First-principles data

With LDA, we obtain for ordered Cd₀.₅Zn₀.₅O in P3m1, #156 (remark: doubtful: it includes the strain energy of another functional's geometry) a formation energy of -1.4 eV per atom. Calculations on Zn₄Hg₃MgS₈ in Pm, #6 with PBEsol yield a formation energy of -0.6 eV per atom. Calculations on NiFeCl₄ in C2/m, #12 with rev-vdW-DF2 yield a formation energy of -0.8 eV per atom. Calculations on Ag₃Li₃SbAs in P3m1, #156 with PBE yield a formation energy of -0.3 eV per atom. Calculations on ZrGeSi in C2/c, #15 with PET-OMat-S (machine-learned potential) yield a formation energy of -0.6 eV per atom. Calculations on BaPbAl4Te8 in P422 with SevenNet-l3i5 (machine-learned potential) yield a formation energy of -0.7 eV per atom. With PBEsol+D3(BJ), we obtain for In₃Cu₂ in C2/m, #12 (remark: doubtful: it includes the strain energy of another functional's geometry) a formation energy of 0.2 eV per atom. With PBEsol, we obtain for Al₂Ga₂N₃Sb in Pm, #6 a formation energy of -0.5 eV per atom. With PET-MAD-S 1.6 (machine-learned potential), we obtain for a free-standing 2D crystal of ordered HfSe₁.₅S₀.₅ a formation energy of -1.6 eV per atom. Calculations on Mn2FeVO6 in P4/mmm with PBEsol yield a formation energy of -1.3 eV per atom. With revPBE, we obtain for rock-salt CdTe a formation energy of -0.3 eV per atom. Experiment gives CdTe (ZnS type, F-43m) a formation enthalpy of -24.33 kcal/mol (298 K). With PET-OMat-S (machine-learned potential), we obtain for NbCoCu in Imma a formation energy of 0.0 eV per atom. Calculations on 2H-SiC in P6₃mc, #186 (started as wurtzite) with r2SCAN+D4 (remark: doubtful: it includes the strain energy of another functional's geometry) yield a formation energy of -0.4 eV per atom. As measured, SiC (phase not stated) has a formation enthalpy of -65.3 kJ/mol (298 K). Calculations on ScLuCsCAs in P4mm, #99 with PET-OMat-S (machine-learned potential) yield a formation energy of -0.4 eV per atom. Calculations on AlGaPd₈Y₂ in Cmmm, #65 with r²SCAN (remark: doubtful: it includes the strain energy of another functional's geometry) yield a formation energy of -0.8 eV per atom. With PET-OMat-S (machine-learned potential), we obtain for CdPbCs₂Br₆ in P4/mmm, #123 a formation energy of -1.4 eV per atom. Calculations on ilmenite-type NaNbO3 in R-3 with SevenNet-l3i5 (machine-learned potential) yield a formation energy of -2.4 eV per atom. In the lab, NaNbO3 (orthorhombic, Pbcm) shows a formation enthalpy of -1287 kJ/mol (298 K). With MACE-MPA-0 (machine-learned potential), we obtain for GaHg₂Ni₃ in P4/mmm, #123 a formation energy of 0.0 eV per atom. Calculations on Ta₃HfSi₄ in Pmmm, #47 with PET-OMAD-S (machine-learned potential) yield a formation energy of -0.3 eV per atom. With MACE-MPA-0 (machine-learned potential), we obtain for CGeSi₁₄ in P4̄2m, #111 a formation energy of 0.1 eV per atom. With r²SCAN, we obtain for HfSrO₃ in Cmcm, #63 a formation energy of -3.7 eV per atom. In the lab, HfSrO3 (Pnma) shows a formation enthalpy of -426.26 kcal/mol (298 K). Calculations on Pb₃GeO₄ in Cm, #8 with rev-vdW-DF2 yield a formation energy of -1.2 eV per atom. With PET-OMAD-S (machine-learned potential), we obtain for Sn₂Si₃CGe₄ in R3m, #160 a formation energy of 0.4 eV per atom. Calculations on SrSi2 in P-3m1 with PBE yield a formation energy of -0.4 eV per atom. In the lab, SrSi2 (I41/amd) shows a formation enthalpy of -120.9 kJ/mol (298 K, Knudsen effusion mass spectrometry and weight loss). Calculations on PdMoS4 in Imma with PBEsol yield a formation energy of -0.4 eV per atom. Calculations on ScZn₂CuSe₄ in I4̄2m, #121 with r²SCAN (remark: doubtful: it includes the strain energy of another functional's geometry) yield a formation energy of -1.0 eV per atom. Calculations on ordered Sn₀.₁Si₀.₄Ge₀.₅ in Cm, #8 with PBE yield a formation energy of 0.1 eV per atom. With LDA, we obtain for cubic SrTiO3 in Pm-3m a formation energy of -3.6 eV per atom. In experiments on SrTiO3 (Pm-3m), the formation enthalpy is -1672.4 kJ/mol (298 K). With SevenNet-l3i5 (machine-learned potential), we obtain for Ag2TaNbO6 in Fm-3m a formation energy of -1.9 eV per atom. Calculations on bronze-phase TiO₂ with SCAN (remark: doubtful: it includes the strain energy of another functional's geometry) yield a formation energy of -3.4 eV per atom. Experiment gives TiO2 (phase not stated) a formation enthalpy of -944.7 kJ/mol (298 K). Calculations on In2GaAlO6 in P-6m2 with rSCAN (remark: doubtful: it includes the strain energy of another functional's geometry) yield a formation energy of -2.3 eV per atom. Calculations on Ta₂ZrC₃ in C2/c, #15 with SCAN (remark: doubtful: it includes the strain energy of another functional's geometry) yield a formation energy of -0.8 eV per atom.